First-principles data

Q: What does r2SCAN give for Fe5Ga (Cmmm) (+0.8% (001) biaxial strain)?
A: The unit-cell edge length a is 4.013 Å, the b lattice parameter is 12.00 Å, the c-axis lattice parameter is 3.028 Å, the mass per unit volume is 7.950 g cm⁻³, the average distance from each atom to its closest neighbor is 2.490 Å and the shortest Ga–neighbor distance in the first coordination shell is 2.514 Å.

Task: estimate the r2SCAN result for In6NP4As (R3) (+1% (0001) biaxial strain).
Answer: volume 24.4 Å3/atom

Task: estimate the TM result for cobalt monoboride (Pnma).
Answer: volume 7.5 Å3/atom
Experimentally, it has a volume of 7.86 Å³/atom (diffraction).

Task: estimate the HSE06 result for Ba2Zn2SiSn (P-6m2).
Answer: electronic density of states near the Fermi level (within about 0.2 eV) 0.226 states/eV per atom

Task: estimate the rev-vdW-DF2 result for Sc2PSe (P4/mmm) (fixed Sc2AsSe cell).
Answer: electronic density of states near the Fermi level (within about 0.2 eV) 0.410 states/eV per atom and mean Fermi velocity ⟨v_F⟩ 6.044 10⁵ m/s

Q: What does r2SCAN give for HfPd2Ag (I4/mmm) (fixed HfPd2Cu cell)?
A: The average distance from each atom to its closest neighbor is 2.776 Å and the average Ag-site bond length (12 nearest neighbors) is 2.784 Å.

Task: estimate the r2SCAN result for CsHS (P21/m).
Answer: ε_∞ (isotropic average) 2.689 and static refractive index n(0) averaged over directions 1.640

Task: estimate the r²SCAN+D3(BJ) result for Zn2SnSiN4 (I-4) (+2% biaxial strain parallel to (001), zero out-of-plane strain).
Answer: theoretical band gap E_g 1.69 eV

Q: What does SG4 give for Zn5SSe3Te (Imm2)?
A: The theoretical smallest direct gap is 1.056 eV.

Q: What does r2SCAN give for Ti5Ga (Cmmm)?
A: The E_form is -0.21 eV per atom.

Q: What does r2SCAN give for ordered CaS0.25Se0.75 (Cmmm)?
A: The longest Ca–neighbour distance in the first coordination sphere is 2.973 Å.

Task: estimate the HSE06 result for Cr2AlB (P6_3/mmc).
Answer: E_form 0.34 eV per atom

Task: estimate the PBEsol result for Ti4O (Pm-3m) (on the lattice of Zr4O).
Answer: lowest q = 0 optical phonon frequency ν_opt (minus sign if imaginary) 66.44 cm^-1

Q: What does SevenNet-l3i5 (machine-learned potential) give for In7N2P5 (R3m)?
A: The E_form is -0.02 eV per atom.

Task: estimate the r2SCAN result for BaNi2Al2 (C2/m).
Answer: electronic density of states near the Fermi level (within about 0.2 eV) 0.603 states/eV per atom, polarization-averaged intraband plasma energy 3.340 eV and direction-averaged ρλ 19.56 10⁻¹⁶ Ω m²

Q: What does PBEsol give for ScLaPt2Al2 (P-3m1) (remark: without LO-TO splitting)?
A: The highest-frequency Γ mode without LO–TO splitting is 331 cm^-1.